Calculated properties

[r²SCAN] As2GeMg (space group P3m1, no. 156): DOS within ~0.2 eV of EF = 0.166 states/eV per atom, mean carrier speed at the Fermi energy = 2.716 10⁵ m/s
[LDA] TaP (space group P63/mmc): DOS within ~0.2 eV of EF = 0.445 states/eV per atom
[GGA-PBE] rock-salt CdO: DOS within ~0.2 eV of EF = 0.038 states/eV per atom
[r²SCAN] fluorite-type CoSi2 (space group Fm-3m): DOS within ~0.2 eV of EF = 0.321 states/eV per atom, mean carrier speed at the Fermi energy = 7.894 10⁵ m/s, intraband plasma frequency ωp (isotropic average) = 6.588 eV, bulk resistivity × MFP, directional mean = 9.235 10⁻¹⁶ Ω m² [experimental value: plasma energy 5.8 eV (optical)]
[r²SCAN] Hf2TiNbN4 (space group I-4m2): DOS within ~0.2 eV of EF = 0.413 states/eV per atom
[GGA-PBE] Al3Pt2 (space group P-3m1, no. 164), uniaxial ε_[0001] = +1%, ε⊥ = 0: DOS within ~0.2 eV of EF = 0.176 states/eV per atom, strain-induced change in total energy = 1.550 meV/atom, stress along the uniaxial loading direction (positive for tension) = 3.010 GPa
[GGA-PBEsol] Mo, sheared by +2.25% between the [110] and [001] axes: DOS within ~0.2 eV of EF = 0.620 states/eV per atom, mean carrier speed at the Fermi energy = 8.059 10⁵ m/s, intraband plasma frequency ωp (isotropic average) = 8.871 eV, bulk resistivity × MFP, directional mean = 5.819 10⁻¹⁶ Ω m², strain-induced change in total energy = 2.826 meV/atom, τ_shear = 2.606 GPa [experimental value: Mo (Im-3m): product of resistivity and mean free path 6.2 10⁻¹⁶ Ω m² (film, 295 K, by Fuchs' model, Fuchs-Sondheimer fit of resistivity against thickness); unstrained Mo (Im-3m): plasma energy 7.46 eV (by Drude fit to optical constants)]
[GGA-PBEsol] B2 RhAl (space group Pm-3m) (remark: doubtful): DOS within ~0.2 eV of EF = 0.266 states/eV per atom, mean carrier speed at the Fermi energy = 5.735 10⁵ m/s
[r²SCAN] body-centered cubic Rb, (111) in-plane biaxial strain of +0.8%: DOS within ~0.2 eV of EF = 0.826 states/eV per atom, mean carrier speed at the Fermi energy = 8.203 10⁵ m/s, intraband plasma frequency ωp (isotropic average) = 3.801 eV, intraband plasma energy for polarisation parallel to the basal plane = 3.804 eV, unscreened plasma frequency along c = 3.796 eV, bulk resistivity × MFP, directional mean = 26.73 10⁻¹⁶ Ω m² [experimental value: unstrained Rb (Im-3m): plasma energy 3.65 eV (from optical plasma edge, core polarisation neglected)]
[GGA-PBE] cubic CTi: DOS within ~0.2 eV of EF = 0.147 states/eV per atom
[LDA] LiRhAl2 (space group Fm-3m), on the lattice of LiRhGa2: DOS within ~0.2 eV of EF = 0.362 states/eV per atom, mean carrier speed at the Fermi energy = 8.154 10⁵ m/s
[GGA-PBEsol] Au, (001) in-plane biaxial strain of +1%: DOS within ~0.2 eV of EF = 0.284 states/eV per atom, mean carrier speed at the Fermi energy = 13.39 10⁵ m/s, intraband plasma frequency ωp (isotropic average) = 8.903 eV, intraband plasma energy for polarisation parallel to the basal plane = 8.904 eV, unscreened plasma frequency along c = 8.900 eV, bulk resistivity × MFP, directional mean = 8.387 10⁻¹⁶ Ω m² [experimental value: unstrained Au (Fm-3m): plasma energy 8.89 eV (Drude fit to optical data), plasma energy 8.7 eV, plasma energy 9.1 eV (Drude model parameter)]